* half-Heusler HfNiSi, -0.75% biaxial strain in the (001) plane: HSE06 calculated energy gap 0.82 eV
* zirconium monosilicide [P63/mmc], -1.6% biaxial strain in the (0001) plane: r²SCAN (remark: doubtful: the k-mesh, or the interpolation on it, may be too coarse) D(E) averaged from about 0.2 eV below to about 0.2 eV above EF 0.329 states/eV per atom, ⟨vF⟩ 4.627 10⁵ m/s
* Ga4PSb2As [Pm]: PBEsol+D3(BJ) (remark: doubtful: the gap is so narrow that the bands may be inverted) CBM effective mass 0.03 m0
* Hf3ZrO8 [Amm2], +1.6% uniaxial strain along [100]: PBEsol cell parameter a 3.630 Å, b-axis lattice constant 7.076 Å, cell length c 10.28 Å, volumetric mass density 9.491 g/cm³, average nearest-neighbor distance ⟨dNN⟩ 2.073 Å, shortest Zr–neighbor distance in the first coordination shell 2.062 Å
* KBiTi2O6 [Pmm2], on the lattice of KBiHf2O6: r²SCAN (remark: doubtful) harmonic mean of the directional hole effective masses 2.051 m0
* Rb4HCl3 [I4/mmm]: PET-OMat-S (machine-learned potential) modulus of rigidity (Hill average) 7.73 GPa, polycrystalline Young's modulus (Hill) 19.39 GPa, maximum zone-centre phonon frequency ω_max of the modelled cell 508.4 cm^-1, E − E(P4/mmm ordering) 0.276 meV per atom, ν (Hill average) 0.253, polycrystalline longitudinal elastic wave velocity vl 3.004 km s⁻¹
* TiTaSi2 [P-6m2], +3.38% shear strain between [11-20] and [0001]: r²SCAN average nearest-neighbor distance ⟨dNN⟩ 2.623 Å, shortest Ta–neighbor distance in the first coordination shell 2.661 Å, longest center-to-vertex distance in the Ta coordination polyhedron 2.929 Å
* hexagonal chromium heminitride: LDA mean atomic volume 9.2 Å^3/atom [observed: volume 9.97 Å³/atom (diffraction)]
* Mg2Br3Cl, sheet: PBE0@PBE valence band maximum below the vacuum level 7.97 eV
* HfNb4N5 [I4/mmm], at 3 GPa: PBE D(E) averaged from about 0.2 eV below to about 0.2 eV above EF 0.373 states/eV per atom
* CuAu-I ordered InGaAs2 [P-4m2]: WC (remark: doubtful: it includes the strain energy of another functional's geometry) relative energy vs. the P3m1 polymorph -18.67 meV per atom
* CdS [P63/mmc]: PBEsol relative energy vs. the P63mc polymorph 128.4 meV per atom
* MnZn4S5 [P3m1], P3m1 order with 20% unlike pairs: PBE maximum site-projected spin moment 4.198 Bohr magnetons
* Sc2AlN3 [Immm]: PBEsol mean atomic volume 10.3 Å^3/atom
* hübnerite (manganese(II) tungstate): PBEsol net magnetization 0.83 Bohr magnetons per atom
* CrFeBi2 [P-3m1]: PBEsol volumetric mass density 10.78 g/cm³, average nearest-neighbor distance ⟨dNN⟩ 2.721 Å, cell parameter a 4.131 Å, cell length c 5.482 Å, mean distance between the bismuth site and the 6 closest atoms 2.751 Å